Calculated properties

## MoPtSi (space group Pnma, No. 62)
DFT-r2SCAN results
width of the hyperbolic range of photon energy: 0.00 eV
chroma C*: 6
lightness L*: 78
redness a*: -1
yellowness b*: 6
least plasma energy over polarisations: 2.51 eV

## LiZnSi2P (space group R3m)
DFT-r2SCAN results
static dielectric constant: 14.8

## PdMoO4 (space group P4_2/m, No. 84)
DFT-HSE06 results
volume: 24.9 Å³/atom

## ThPo (space group Pm-3m, No. 221)
DFT-r2SCAN results
resistivity at 300 K of a square wire 8 nm wide in r2SCAN: 17.6 μΩ cm

## MgPd2Ag (space group Fm-3m, No. 225)
DFT-r2SCAN results
volume: 15.8 Å³/atom

## scheelite-type PbWO4 (space group I41/a)
DFT-HSE06 results
static dielectric constant: 32.6
experiment: static permittivity 21.4 (ceramic, microwave frequency)

## Lu4ReTe2 (space group P4/mmm, No. 123)
r²SCAN+rVV10 results
density: 10.75 g/cm³
energy above competing phases: 486 meV/atom
cohesive energy: 4.85 eV/atom
states at Fermi level: 0.71 per eV per atom

## CsCdSb (space group P6_3/mmc, No. 194)
r²SCAN+rVV10 with independent particles and r²SCAN+rVV10's gap, where absorption reaches 1 per μm results
photon energy at which absorption reaches 1 per μm: 0.50 eV

## YRu2B2 (space group I4/mmm, No. 139)
PBEsol, quasi-harmonic to first order results
mean linear thermal expansion at 300 K by PBEsol: 5.1 10⁻⁶/K
mean linear thermal expansion from 300 to 1000 K by PBEsol: 4.9 10⁻⁶/K
mean Grüneisen parameter at 300 K by PBEsol: 0.60
thermal pressure coefficient at 300 K by PBEsol: 1.46 MPa/K

## RbWOCl5 (space group P1)
DFT-HSE06 results
calculated least direct gap: 2.50 eV

## Ta3O6N (space group Cc, No. 9)
DFT-r2SCAN results
remark: without LO-TO splitting
highest zone-center phonon frequency: 949 cm-1

## BaZn2Ge2 (space group I4/mmm, No. 139)
DFT-r2SCAN results
net magnetic moment: 0.00 μB/atom

## BaLa2O4 (space group Pnma)
DFT-HSE06 results
net magnetic moment: 0.00 μB/atom

## BaMg2CoH8 (space group P-3m1, No. 164)
r²SCAN+rVV10 results
density: 3.47 g/cm³
energy above competing phases: -9 meV/atom
cohesive energy: 2.88 eV/atom
states at Fermi level: 0.14 per eV per atom

## Y3AsS2 (space group R-3m, No. 166)
DFT-r2SCAN results
density: 4.91 g/cm³
energy above competing phases: 95 meV/atom
states at Fermi level: 0.31 per eV per atom

## Al3NbV2O12 (space group C2/m)
DFT-HSE06 results
calculated band gap: 4.04 eV

## Bi2HgO4 (space group C2/m)
r²SCAN+rVV10 results
density: 9.88 g/cm³
energy above competing phases: 12 meV/atom
cohesive energy: 3.54 eV/atom

## AlHf3N2 (space group P6_3/mmc, No. 194)
DFT-r2SCAN results
density: 11.48 g/cm³
energy above competing phases: 31 meV/atom
cohesive energy: 6.79 eV/atom
states at Fermi level: 0.28 per eV per atom

## Sr2Ga3SnH3 (space group P3m1, No. 156)
r²SCAN with spin-orbit coupling results
share of the conduction edge's spins on one axis in r2SCAN: 94 %
spin splitting at the conduction edge in r2SCAN: 1 meV
spin splitting at the valence edge in r2SCAN: 0.000 meV
Rashba coefficient of the conduction edge in r2SCAN: 0.12 eV Å
Rashba coefficient of the valence edge in r2SCAN: 0.01 eV Å

## Na2Ti2Sb2O (space group I4/mmm, No. 139)
r²SCAN+rVV10 results
net magnetic moment: 0.00 μB/atom

## Ba2ThS6 (space group P42/nmc)
r²SCAN+rVV10 results
density: 4.80 g/cm³
energy above competing phases: -3 meV/atom
cohesive energy: 5.20 eV/atom

## LiBa2CuAs2 (space group P-6m2)
r²SCAN+rVV10 results
net magnetic moment: 0.00 μB/atom

## Tl2BiInS4 (space group P2/m)
DFT-r2SCAN results
calculated band gap: 0.77 eV

## NaPF6 (space group R-3, No. 148)
DFT-r2SCAN results
volume: 12.6 Å³/atom
experiment: NaPF6 (Fm-3m): volume 13.79 Å³/atom (diffraction)